Simulation summary

TaLaON2 (No. 1) was studied in HSE06, where its calculated E_gap equals 2.3 eV. When TaLaON2 (monoclinic perovskite, C2/m) is measured, the band gap is 1.95 eV (powder, UV-vis diffuse reflectance).
AgZn2O(BO3) (P21/c) was studied in r2SCAN, where its calculated E_gap equals 1.7 eV.
Zn2MgSe3 (No. 9) was studied in QSGW, where its calculated E_gap equals 3.9 eV.
Within HSE06, Sc3SbTe3 (I4132) is found to have a calculated E_gap of 0.0 eV.
Ba2K2Te2O9 (No. 194) was studied in HSE06, where its calculated E_gap equals 4.6 eV.
Within HSE06, ZnCu2GeTeSe3 (No. 8) is found to have a calculated E_gap of 0.7 eV.
Within vdW-DF3-opt2, TlSeS2 (No. 1) is found to have a calculated E_gap of 0.8 eV.
AlZn2AgSe4 (No. 82) was studied in DD-RSH-CAM with spin-orbit coupling, where its calculated E_gap equals 2.6 eV.